DFT results

Within PET-MAD-S 1.6 (machine-learned potential), the (110) Au2InSb surface [P4/mmm] (11.2 Å film) is found to have a surface energy of 0.36 J m-2.
the (11-20) ordered In0.25Al0.75Sb surface [R3m] (6.6 Å film) was studied in N12, where its valence band maximum below the vacuum level equals 4.56 eV.
A neutral iron self-interstitial in FeCl4 [Cmmm] (30-atom cell) was studied in rVV10 (remark: doubtful: the moment doesn't fit the electron count, so bands are partly filled on this k-mesh), where its net magnetic moment of the simulation cell (spin only) equals 1.004 μ_B and its highest spin magnetic moment among all atomic sites equals 1.674 μ_B.
Within PET-OMat-S (machine-learned potential), the (10-10) Co5Ir surface [P-62m] (11.3 Å film) is found to have a surface energy of 2.49 J m-2.
Within r2SCAN meta-GGA, the (010) surface of La2PdIn2 [C2/m] (8.0 Å film) is found to have a ⟨d_NN⟩ of 2.797 Å, a separation of the film's two opposite outermost atomic planes of 7.045 Å and a shortest interatomic distance d_min of 2.650 Å.
the (110) Ga2I3 surface [P2_1/c] (10.2 Å film) was studied in DFT (PBEsol) (remark: doubtful: a missing or small moment may come from starting with too little spin, or none), where its surface energy equals 0.22 J m-2.
A substitutional tellurium impurity at the arsenic site in B1 InAs (1 in 16) was studied in r2SCAN meta-GGA, where its substitution energy equals -0.44 eV.
Neutral gallium on the copper site (site 2 of 2) in ordered CuGa0.5Al0.5O2 [Pmma] (32-atom cell) was studied in GW (G0W0 from PBE), where its calculated widest gap in the density of states around E_F equals 0.887 eV and its calculated electronic gap between occupied and empty levels equals 0.887 eV. When undoped CuGa0.5Al0.5O2 (alloy, R-3m) is measured, the band gap is 2.84 eV (optical absorption).
Within DFT (PBEsol), Sn6AgAu2Pd3 [C2/m] is found to have a volume per atom of 20.9 A^3/atom.
the (10-10) Mn3BaAs3 surface [P6_3/m] (15.0 Å film) was studied in r2SCAN meta-GGA, where its average DOS within approximately ±0.2 eV of the Fermi level equals 0.485 states/eV per atom, its spin polarisation of the electronic states near the Fermi level equals 12.30 % and its highest spin magnetic moment among all atomic sites equals 3.984 μ_B.
Within r2SCAN+D3(BJ), a substitutional carbon impurity at the arsenic site in Cu3Fr3As2 [R-3m] (1 in 8) (remark: doubtful) is found to have a calculated widest gap in the density of states around E_F of 0.618 eV.
Zn3AgAu12 [P4/mmm] was studied in DFT (PBEsol), where its average DOS within approximately ±0.4 eV of the Fermi level equals 0.297 states/eV per atom.
the (11-20) AlCu2Ca surface [R3m] (10.4 Å film) was studied in HSE06 hybrid DFT, where its average DOS within approximately ±0.2 eV of the Fermi level equals 0.418 states/eV per atom.
Within r2SCAN meta-GGA, BaMg2AgSi [I4mm] is found to have an average DOS within approximately ±0.4 eV of the Fermi level of 0.420 states/eV per atom.
the (11-20) In2Pd4LaMg surface [R-3m] (11.3 Å film) was studied in r2SCAN meta-GGA, where its E_vac − E_F equals 3.94 eV.
Within HSE06 hybrid DFT, Ni2AgCuAl6 [P3m1] is found to have an average DOS within approximately ±0.4 eV of the Fermi level of 0.163 states/eV per atom.
Within HISS, the (100) MnPdLaGe2 surface [I-4m2] (8.5 Å film) is found to have a calculated band gap of 0.00 eV.
Al2MgSe2S2 [C2] was studied in SCAN, where its calculated band gap equals 3.10 eV.
Within HSE06 hybrid DFT, the (11-20) RhLiKF6 surface [P312] (7.8 Å film) is found to have a CBM depth below vacuum of 7.07 eV.
Within PET-OMAD-S (machine-learned potential), the (11-20) Ga2Pd4LaCa surface [P-6m2] (6.5 Å film) is found to have a surface energy of 1.02 J m-2.
Within PET-OMAD-S (machine-learned potential), Au2CuSn3 [C2/m] is found to have a lowest ω_opt(Γ) (< 0 if imaginary) of 37.17 1/cm.
Within optPBE-vdW, MnCu4Se4 [I-42m] is found to have an average DOS within approximately ±0.2 eV of the Fermi level of 0.390 states/eV per atom, a spin polarisation of the electronic states near the Fermi level of 81.46 % and a highest spin magnetic moment among all atomic sites of 3.363 μ_B.
Ga4AuAgLa2 [Amm2] was studied in PET-OMat-S (machine-learned potential), where its volume per atom equals 21.6 A^3/atom.
SnPd3NiAg [R3m] was studied in DFT (PBEsol), where its E_form equals -0.07 eV atom⁻¹.